Within LDA, C7H3F2N (P21/m, #11) (at 2 GPa) is found to have a mean electron effective mass of 1.99 m_e.

Fe5Sn (P4/mmm, #123) was studied in PET-OMat-S (machine-learned potential), where its formation energy equals 0.1 eV/atom.

lanthanum copper oxysulfide (P4/nmm, #129) was studied in r2SCAN, where its hole mass (harmonic mean over directions) equals 0.879 m_e.

Within PBEsol, ε-Fe3Ge is found to have a density of states within about 0.2 eV of the Fermi level of 0.718 states/eV per atom, a spin polarisation near the Fermi level of -27.57 % and a largest spin moment on one atom of 2.064 μB. When it is measured, the ordered moment is 2 μB (hexagonal kagome, Mn3Sn type, for Fe).

CoNi5 (P4/mmm, #123) was studied in MEAM (force field), where its elastic constant C44 equals 128.4 GPa, its Poisson's ratio (Hill average) equals 0.292, its longitudinal speed of sound in a polycrystal equals 5.993 km/s, its transverse speed of sound in a polycrystal equals 3.250 km/s and its elastic Debye temperature equals 486.2 K.

Within HSE06, Ca2GeNb2Sn (Cmcm, #63) (+0.5% uniaxial strain along [010]) is found to have a theoretical band gap of 0.0 eV.

Within HSE06, Nb2Re2Se5Te3 (P3m1, #156) (remark: doubtful: it includes the strain energy of another functional's geometry) is found to have a formation energy of -0.4 eV/atom.

Within PET-MAD-S 1.6 (machine-learned potential), Ti3Te (Pm-3n) is found to have a lowest optical phonon at the zone centre (negative if imaginary) of 100.0 cm⁻¹.

Within HSE06, Al3Ta2Zn3 (Pmmm, #47) (remark: doubtful: it includes the strain energy of another functional's geometry) is found to have a formation energy of -0.2 eV/atom.

Within PBEsol, sigma-phase AlTa2 (+3.6% biaxial strain in the (110) plane) is found to have a density of states within about 0.4 eV of the Fermi level of 0.656 states/eV per atom, an energy relative to the unstrained cell of 43.27 meV/atom and a mean in-plane stress, positive in tension of 10.76 GPa.

C4H6N4O4 (R-3, #148) (at 4 GPa) was studied in SCAN+rVV10, where its volume equals 8 Å³/atom. Experiment gives C4H6N4O4 (R-3) at ambient pressure a volume of 9.41 Å³/atom (293 K, diffraction).

Within PET-OMat-S+D3(BJ) (machine-learned potential), AuCsSe2Te (C2/c, #15) is found to have a bulk modulus of 18 GPa.

Within PET-OMat-S (machine-learned potential), Ge2PbSSe2 (P3m1, #156) is found to have a formation energy of -0.3 eV/atom.

CoFe3Mn (I4mm, #107) was studied in HSE06, where its net magnetic moment equals 2.8 μB/atom.

Within PET-OMat-S (machine-learned potential), NaCl-type caesium hydride is found to have a longitudinal speed of sound in a polycrystal of 2.370 km/s, a transverse speed of sound in a polycrystal of 1.442 km/s and an elastic Debye temperature of 147.2 K.

F6SnSr (R-3, #148) was studied in HSE06+BSE, where its binding energy of the lowest direct exciton equals 3.336 eV, its energy of the lowest bright exciton equals 5.360 eV and its refractive index at 589 nm with excitons equals 1.430.

AgCuF2S2Sr2 (P-4m2, #115) was studied in r2SCAN, where its volume equals 18 Å³/atom.

Ca3HfO7Ti (I4mm, #107) was studied in WC, where its theoretical smallest direct gap equals 2.056 eV.

Co2PtTiGe (Amm2) (at 6 GPa) was studied in MS-PBEl, where its net magnetic moment equals 0.0 μB/atom.

Within TM, Al2Cu3Zn (P4/mmm, #123) (remark: doubtful: it includes the strain energy of another functional's geometry) is found to have a formation energy of -0.2 eV/atom.

CdPbSe2 (P3m1, #156) was studied in PET-MAD-S 1.6 (machine-learned potential), where its lowest optical phonon at the zone centre (negative if imaginary) equals -28.61 cm⁻¹.

Within optB86b-vdW, FeIr2Mo (P4/mmm, #123) (-1.2% uniaxial strain along [001]) is found to have a density of states within about 0.2 eV of the Fermi level of 0.782 states/eV per atom, a mean Fermi velocity of 3.919 10⁵ m/s, an energy relative to the unstrained cell of 2.662 meV/atom and a uniaxial stress, positive in tension of -4.978 GPa.

Within LDA, Nb3Au2 (I4/mmm) is found to have a density of states within about 0.2 eV of the Fermi level of 0.700 states/eV per atom.

Within HSE12, AgCu2In5 (Cm) (-0.8% biaxial strain in the (001) plane) is found to have an energy relative to the unstrained cell of 0.874 meV/atom and a mean in-plane stress, positive in tension of -0.846 GPa.